First-principles data

1. K2NaGaAs2 (space group Ibam): r2SCANh energy of formation -0.66 eV/atom
2. Sr3Zn2Bi4 (space group C2/m): r2SCAN energy of formation -0.70 eV/atom
3. Lu3S4 (space group Cmmm): r2SCAN energy of formation -2.28 eV/atom
4. Hf6C (space group P-31m): r2SCAN energy of formation -0.28 eV/atom
5. AgGaTe2 (silver gallium telluride) (space group I-42d): r2SCAN+rVV10 energy of formation -0.30 eV/atom; vs measured: formation enthalpy = -140.2 kJ/mol
6. Rh2TeO6 (space group Pnnm): r2SCANh energy of formation -1.04 eV/atom
7. PtSi (platinum silicide) (space group P213): r2SCAN energy of formation -0.45 eV/atom; vs measured: PtSi (Pnma): formation enthalpy = -120 kJ/mol (298.15 K)
8. Ge2Se3 (space group P-31m): optB86b-vdW energy of formation -0.19 eV/atom
9. V2SnC MAX phase: r2SCAN energy of formation -0.37 eV/atom
10. CuTi2O2(PO4)2 (space group P21/c): r2SCANh energy of formation -2.62 eV/atom
11. AgCdInSe3 (space group Cm): r2SCAN energy of formation -0.60 eV/atom
12. Co5Ni7 (space group Cmmm): r2SCAN energy of formation 0.00 eV/atom
13. zinc-blende aluminum antimonide: r2SCAN+rVV10 energy of formation -0.24 eV/atom; vs measured: formation enthalpy = -50.2 kJ/mol (cubic, 298 K)
14. 3R-tantalum carbosulfide (space group R-3m): optB86b-vdW energy of formation -1.02 eV/atom
15. Li2Pt3Ge (space group P4332): r2SCAN energy of formation -0.61 eV/atom
16. Zr2ZnAl3 (space group P63/mmc): LDA energy of formation -0.52 eV/atom
17. LaCoTeO6 (space group P-31c): r2SCAN+U energy of formation -2.06 eV/atom
18. Dy5Mg2 (space group I4/mmm): PBEsol energy of formation -0.03 eV/atom
19. Mg4Sb2O9 (space group P-3c1): r2SCAN energy of formation -2.38 eV/atom
20. HfTe5 (hafnium pentatelluride) (space group Cmcm): r2SCAN+D4 energy of formation -0.51 eV/atom
21. BaMgF4 (space group Cmc21): HSEsol energy of formation -3.90 eV/atom
22. Ti3NbC4 (space group Cmmm): r2SCAN energy of formation -0.92 eV/atom
23. ZrNb2C3 (space group P-3m1): r2SCAN energy of formation -0.78 eV/atom
24. WAl4 (space group Cmmm): PBEsol energy of formation 0.27 eV/atom
25. La3ZrPd12 (space group P4/mmm): r2SCAN energy of formation -0.82 eV/atom
26. GeSi2O6 (space group C2): r2SCAN energy of formation -2.58 eV/atom
27. Ba3Ge2P4 (space group P21/c): r2SCAN+rVV10 energy of formation -0.93 eV/atom
28. Cu2PSe4 (space group I-42m): r2SCAN energy of formation -0.18 eV/atom
29. AgIn3Sb2Te2 (space group P-4m2): r2SCANh energy of formation -0.35 eV/atom
30. Sr2Si5N8 (space group Cc): r2SCAN+rVV10 energy of formation -1.44 eV/atom
31. CoPt3Bi8 (space group P2/m): r2SCAN+rVV10 energy of formation -0.16 eV/atom
32. Sb2OSe2 (space group C2/m): HSE06+D3 energy of formation -0.61 eV/atom